CrFeSeTe [P3m1]
functional: DFT (LDA)
magnetization M: 1.00 μB/atom

KMnSO4 [Pnma]
functional: DFT-r2SCAN
magnetization M: 0.00 μB/atom

CdCoO3 [P4/mmm], under an applied pressure of 8 GPa
functional: revTPSS
magnetization M: 0.46 μB/atom

Fe2Co3Pt3 [P-4m2], +4.5% shear deformation between [001] and [100]
functional: DFT-PBEsol
magnetization M: 1.48 μB/atom

PtFe [P4/mmm], lattice parameters set to MnFe values
functional: DFT-PBEsol
magnetization M: 0.00 μB/atom
measured: unstrained Fe0.5Pt0.5 (alloy, Fm-3m): saturation moment per atom = 1.48 μB (4.2 K, magnetization)

Sc2VIr5B2 [P4/mbm]
functional: DFT-PBE
magnetization M: 0.05 μB/atom

LuFeB3C [Pbam]
functional: DFT-PBE
magnetization M: 0.00 μB/atom

FeMnSbO6 [P42nm]
functional: PBE+U
magnetization M: 0.89 μB/atom

Cr2Nb2C3 [I4/mmm]
functional: DFT (LDA)
magnetization M: 0.06 μB/atom

MnZnPI [P3m1]
functional: DFT-PBE
remark: not the ground state
magnetization M: 1.22 μB/atom

RhCo2 [P-3m1]
functional: DFT-PBEsol
magnetization M: 1.14 μB/atom

Li2MnO2 [P-3m1]
functional: DFT-PBEsol
magnetization M: 1.00 μB/atom

SnMoO4 [Cmmm], +0.5% biaxial strain parallel to (001)
functional: DFT-PBE
magnetization M: 0.32 μB/atom

Ba2SiVS6 [P-3m1], lattice parameters set to Ba2TiVS6 values
functional: DFT-PBEsol
magnetization M: 0.10 μB/atom

AgCrSe2 [R3m], magnetic moments reversed on every other (10-11) plane
functional: DFT (LDA)
magnetization M: 0.00 μB/atom
measured: AgCrSe2 (hexagonal delafossite-type, polar R3m): saturation moment per atom = 0.7 μB (single crystal, in a saturating field, pulsed-field magnetization)

α-Sr2VO4 [I4/mmm]
functional: DFT-PBEsol
magnetization M: 0.12 μB/atom

rutile VO2
functional: HSE03
magnetization M: 0.33 μB/atom

Fe7Mo [Im-3m]
functional: DFT-PBEsol
remark: doubtful
magnetization M: 1.74 μB/atom

Li3Co2VO6 [C2/m], uniaxial strain ∥ [010]: -3%
functional: DFT-PBEsol
magnetization M: 0.17 μB/atom

BaMnGe3O9 [P-6c2]
functional: DFT-r2SCAN
magnetization M: 0.00 μB/atom

VTa2NbO8 [Cmm2], +1% biaxial strain parallel to (001)
functional: DFT-PBEsol
magnetization M: 0.26 μB/atom

α-MnS [Fm-3m], lattice parameters set to MnSe values
functional: DFT-PBE
remark: doubtful
magnetization M: 2.37 μB/atom

Co3O4 [Fd-3m]
functional: DFT-HSE06
magnetization M: 0.00 μB/atom

La3FeAl2O9 [P4/mmm], at 12 GPa
functional: revPBE
remark: doubtful: the k-mesh, or the interpolation on it, may be too coarse
magnetization M: 0.15 μB/atom